formula & symmetry & case & lab value & theory & remark & cell volume per atom [Å3/atom] \\
\hline
Ta6HfC7 & Immm & - & - & PET-OMAD-S (machine-learned potential) & - & 11.1 \\
TaN & P63/mmc & - & volume = 9.89 Å³/atom (diffraction) & PET-OMAD-S (machine-learned potential) & - & 10.6 \\
ScCu$_2$ & No. 139 & (001) plane strained biaxially by +1.6% & - & LDA & - & 14.3 \\
monoclinic zirconia & No. 14 & - & volume = 11.73 Å³/atom (298 K, diffraction) & LDA & - & 11.4 \\
W$_5$Mo$_2$C$_7$ & No. 8 & - & - & PBE & - & 10.5 \\
TiPtS$_4$ & No. 10 & - & - & PBE+D3(BJ) & - & 18.2 \\
TlInAsBr & No. 69 & (100) plane strained biaxially by +1% & - & PBE & - & 32.0 \\
ordered W$_{0.5}$Mo$_{0.5}$N & No. 25 & (001) plane strained biaxially by +1% & - & PBEsol & - & 10.2 \\
magnesium oxide & No. 123 & - & MgO (Fm-3m): volume = 9.34 Å³/atom (diffraction) & rVV10 & - & 15.9 \\
WP2 & C2/m & +1.5% uniaxial strain along [010] & unstrained WP2 (C2/m): volume = 14.60 Å³/atom (diffraction) & PBEsol & - & 14.6 \\
Fe$_2$PtNi$_9$ & No. 65 & uniaxially strained by +0.8% along [100] & - & PBEsol & - & 11.0 \\
rhombohedral BiAlO3 & R3c & - & - & CHGNet 0.3.0 (machine-learned potential) & - & 11.4 \\
MnTe2 & Fd-3m & - & MnTe2 (Pa-3): volume = 27.89 Å³/atom (diffraction) & PET-OMat-S (machine-learned potential) & - & 27.2 \\
cubic SrSnO3 & Pm-3m & - & SrSnO3 (Pnma): volume = 13.07 Å³/atom (diffraction) & PET-OMAD-S (machine-learned potential) & - & 13.4 \\
beta-manganese dioxide & No. 136 & (001) plane strained biaxially by -1.5% & unstrained MnO2 (P42/mnm): volume = 9.30 Å³/atom (diffraction) & PBEsol & - & 8.9 \\
LiGa & No. 227 & - & volume = 14.54 Å³/atom (diffraction) & PBEsol & doubtful & 15.0 \\
titanium monosilicide & No. 129 & - & - & SCAN & - & 15.0 \\
ScAl$_2$N$_3$ & No. 156 & - & - & LAK & - & 11.9 \\
InGaCuO$_4$ & No. 160 & uniaxially strained by -0.75% along [11-20] & - & PBE & - & 12.0 \\
ZnPbAl & No. 99 & - & - & SevenNet-0 (machine-learned potential) & - & 23.0 \\
Bi$_4$O$_3$S$_3$ & No. 10 & - & - & r2SCAN & - & 20.8 \\
HgCdSnSe$_2$S$_2$ & No. 5 & - & - & PBEsol & - & 26.9 \\
Sc5InAlN7 & Cm & -1.6% biaxial strain in the (001) plane & - & r2SCAN & - & 11.0 \\
InGa$_3$N$_2$As$_2$ & No. 6 & - & - & MACE-MPA-0 (machine-learned potential) & - & 18.4 \\
Mg$_2$CdZnO$_4$ & No. 156 & P3m1 chemical order, 20% hetero-pairs & - & PBE & - & 13.3 \\
Zr$_{11}$VO$_{24}$ & No. 25 & (001) plane strained biaxially by +3% & - & PBE & - & 11.9 \\
GaAlSe3 & Cm & - & - & MACE-MPA-0 (machine-learned potential) & - & 23.1 \\
Sc2InGaO6 & Cm & - & - & PBEsol & - & 11.8 \\
B20 RuGe & - & - & - & PBE & - & 14.6 \\
ordered Ge$_{0.5}$Si$_{0.5}$O$_2$ & No. 150 & external pressure of 9 GPa & - & rigid-ion Morse (force field) & - & 15.2 \\
La$_2$In & No. 194 & - & - & MACE-MPA-0 (machine-learned potential) & - & 32.5 \\
HfWS$_5$ & No. 31 & external pressure of 2.5 GPa & - & PET-MAD-S 1.6 (machine-learned potential) & - & 25.3 \\